Simulation summary

Compound & Space group & System & Functional & Remark & Result & observed \\
\hline
Sn$_{2}$Pb$_{3}$Si$_{3}$ & Pm, No. 6 & at 3 GPa & PBE & - & maximum first-shell Pb–neighbour separation r$_{max}$ 3.092 Å; volumetric change -6.636 % & - \\
SiO$_{2}$ & P3$_{1}$21, No. 152 & at 9 GPa & HSE06 & - & calculated minimum direct band gap 8.399 eV & SiO2 (P42/mnm) at ambient pressure: optical gap 8.75 eV (single crystal, 290 K, optical absorption threshold) \\
CsSnI$_{2}$Br & P4/mmm, No. 123 & +0.8% isotropic strain within the (001) plane & MACE-MPA-0+D3(BJ) (machine-learned potential) & without LO-TO splitting & highest phonon wavenumber at q = 0 (without LO–TO splitting) 63 1/cm & - \\
SnSeTe & P6$_{3}$mc, No. 186 & at 1.5 GPa & PBE+D3(BJ) & - & volume 26 Å^3/atom & - \\